Simulation summary

As measured, Mg3Al2Si3O12 (Ia-3d) has a formation enthalpy of -6285 kJ/mol (pyrope, 298.15 K). We ran r2SCAN0 on Mg3Al2Si3O12 (Ia-3d) and found that its energy of formation is -3.18 eV/atom.
We ran r2SCANh on cubic perovskite EuO₃Ti and found that its energy of formation is -3.47 eV/atom.
Experiment gives AgCl (Fm-3m) a formation enthalpy of -127.1 kJ/mol (chlorargyrite, 298.15 K). We ran RPBE on B1 AgCl and found that its energy of formation is -0.42 eV/atom.
When As₂BaMn₂ (#139) is calculated with revTPSS, the energy of formation is -0.72 eV/atom.
We ran DFT (LDA) on half-Heusler NiSbTi and found that its energy of formation is -0.56 eV/atom.
Experimentally, F3MgNa (Pnma) has a formation enthalpy of -1716 kJ/mol (298 K). When F₃MgNa (#62) is calculated with SCAN, the energy of formation is -3.55 eV/atom.
We ran OFR2 on B2 LuPd and found that its energy of formation is -0.91 eV/atom.
We ran r2SCAN+D3 on CsLiO₄S (#62) and found that its energy of formation is -2.10 eV/atom.